Simulation summary

| Crystal | Space group | Case | Functional | Atomic volume [Å^3/atom] | measured |
|---|---|---|---|---|---|
| Y2S2Se | Immm, No. 71 | - | LDA | 26 | - |
| VTi4 | I4/m, No. 87 | - | PBEsol | 16 | - |
| cadmium tin diphosphide chalcopyrite | - | - | PET-OMAD-S (machine-learned potential) | 25 | - |
| MoW2Ta2N5 | P3m1, No. 156 | - | LDA | 10 | - |
| Zn3CdSeTe3 | R3m, No. 160 | - | r2SCAN | 29 | - |
| In3P2As | Cm, No. 8 | - | Hartree-Fock | 28 | - |
| AgCdI3 | C2/m | - | vdW-DF2 | 40 | - |
| VNO2F6 | Cmmm | - | optPBE-vdW | 13 | - |
| ScPt2Zn | I4/mmm | -2.25% uniaxial strain along [100] | LDA | 15 | - |
| B1 aluminium nitride | - | - | CHGNet 0.3.0 (machine-learned potential) | 8 | AlN (P63mc): volume = 10.43 Å³/atom (diffraction) |
| GaNiIrMg | I-4m2, No. 119 | - | PBEsol | 13 | - |
| InKS2 | I-4m2, No. 119 | - | PET-OMAD-S (machine-learned potential) | 25 | InKS2 (C2/c): volume = 27.91 Å³/atom (diffraction) |